Calculated properties

Compound, Symmetry, System, Theory, V/N [Å3/atom], experiment
HfGeSiN4, #8, +2.4% (001) biaxial strain, PET-OMAD-S+D3(BJ) (machine-learned potential), 10.7, -
BaCaTi2O6, #225, -, MACE-MPA-0 (machine-learned potential), 12.5, -
Ba7CaHf8O24, #221, -, PBE, 14.8, -
wurtzite GaN, -, -, PBE, 11.8, volume = 11.52 Å³/atom (diffraction)